Computed values

ordered Si₀.₅Sn₀.₅ in Fm-3m; revTPSS; density of states N(E) averaged over approximately EF ± 0.2 eV 0.536 states/eV per atom
PtK₂C₂ in P-3m1, +4.5% biaxial strain in the (11-20) plane; optB88-vdW; cell volume per atom 24.9 Å³/atom
SiO₂ in Fddd, +3.6% uniaxial strain along [001], other dimensions held; PBEsol; mean nearest-neighbor separation 1.630 Å; shortest bond length from O to its first coordination sphere 1.627 Å; d_max from O to its first coordination shell 1.636 Å
InGaPAs in R3m, +2.4% biaxial strain in the (0001) plane; PBEsol; cell volume per atom 24.9 Å³/atom
TiOCl in Pmmn, -3% biaxial strain in the (001) plane; r2SCAN+D3(BJ); d_max from Ti to its first coordination shell 2.091 Å; strain component in the direction normal to (001) 3.840 %
tetragonal BiOBr, +2.4% biaxial strain in the (001) plane; PBE+D3(BJ); lowest zone-centre optic mode frequency (negative when imaginary) 46.45 1/cm; mean electronic dielectric constant ε∞ 7.061; orientationally averaged refractive index in the long-wavelength limit 2.657; optical birefringence (extraordinary minus ordinary) -0.356 [lab value: BiOBr (layered BiOBr, P4/nmm): refractive index = 2.2 (nanostructure, at 1550 nm, in the basal plane, spectral ellipsometry)]
TiC₂O₆ in C222; r2SCAN; cell volume per atom 11.3 Å³/atom
GaAl2Sb3 in I-4m2; PBEsol; stiffness matrix element C33 80.59 GPa; stiffness matrix element C44 37.41 GPa
InCuS in Pma2; r2SCAN+rVV10 (remark: doubtful: it relaxed to a cell whose proportions differ from the given one's by over 8%); theoretical band gap 0.00 eV
BaPbPI in Pmm2; PBEsol+D3(BJ); cell volume per atom 44.5 Å³/atom
Al₂ZnSe₄ in I-4, -3% uniaxial strain along [001], other dimensions held; PBE; theoretical band gap 2.21 eV [lab value: Al2ZnSe4 (I-4): band gap = 3.52 eV (at 13 K, by optical spectroscopy, on a single crystal)]
Mn₂Ca₃O₇ in Cmcm, -1.2% biaxial strain in the (001) plane; MACE-MPA-0 (machine-learned potential); E(ε) − E(0) 2.902 meV/atom; mean in-plane normal stress in the tension-positive convention -3.405 GPa
MnP-type FeAs; rSCAN (remark: doubtful); density of states N(E) averaged over approximately EF ± 0.2 eV 0.092 states/eV per atom
Al4PAs3 in P-43m, +2% uniaxial strain along [001]; r2SCAN; E(ε) − E(0) 2.354 meV/atom; uniaxial stress (tension positive) 1.750 GPa
Hf₃Si₃N₈ in C2, at 10 GPa; PBE; theoretical lowest direct bandgap 1.801 eV
ordered In₀.₇₅Al₀.₂₅N in Pm; PET-OMat-S (machine-learned potential); cell volume per atom 14.6 Å³/atom
AsPS3 in C2/m; PBE+D3(BJ); density 3.450 g/cc; mean nearest-neighbor separation 2.283 Å; cell length a 13.00 Å; unit cell dimension b 3.466 Å; lattice constant c 8.666 Å; ∠(a, c) of the conventional cell 95.00 °
PbSiAs2 in R3m, -0.75% biaxial strain in the (0001) plane; PBE+D3(BJ); cell length a 3.849 Å; lattice constant c 26.03 Å; density 5.747 g/cc; mean nearest-neighbor separation 2.464 Å; shortest bond length from As to its first coordination sphere 2.327 Å; d_max from As to its first coordination shell 2.455 Å
TiHfSn₂O₆ in I4mm; SevenNet-0 (machine-learned potential); cell volume per atom 14.1 Å³/atom
NiCu4 in R-3m, -2.4% uniaxial strain along [0001]; MEAM (force field); cell volume per atom 11.5 Å³/atom
AuAlNI in R3m; r2SCAN+D3(BJ); cell volume per atom 20.5 Å³/atom
Fe2Co2PtNi in P4mm; SCAN (remark: doubtful: the k-mesh, or the interpolation on it, may be too coarse); density of states N(E) averaged over approximately EF ± 0.2 eV 0.541 states/eV per atom; spin polarization around the Fermi energy -50.65 %
NiPdGe₂ in P2₁/m, on the lattice of PdNiSi2; PBEsol; mean nearest-neighbor separation 2.332 Å; avg. 1NN shell distance (Ge site) 2.453 Å
half-Heusler MnIrSb in F-43m, +2.4% uniaxial strain along [001]; TPSS; density of states N(E) averaged over approximately EF ± 0.2 eV 0.498 states/eV per atom; mean Fermi speed 4.172 10⁵ m/s; spin polarization around the Fermi energy 42.13 %; maximum spin magnetic moment on a single atom 3.284 μ_B